Simulation summary

rev-vdW-DF2 run on kesterite copper cadmium germanium sulfide (I-4, no. 82) finished: theoretical band gap = 0.21 eV [measured: Cu2CdGeS4 (orthorhombic, Pmn21): band gap = 2.05 eV]
LDA run on full-Heusler Co2MnGa, +3% uniaxial strain along [111] finished: theoretical band gap = 0.00 eV [measured: unstrained Co2MnGa (Fm-3m): band gap = 0 eV (a metal, no gap)]
LDA run on cesium lanthanum cadmium telluride CsLaCdTe3 (Cmcm, no. 63) finished: theoretical band gap = 1.56 eV
GW (G0W0@r2SCAN) run on MgGa2SiN4 (I-42m, no. 121), +1.5% biaxial strain in the (001) plane finished: theoretical band gap = 4.36 eV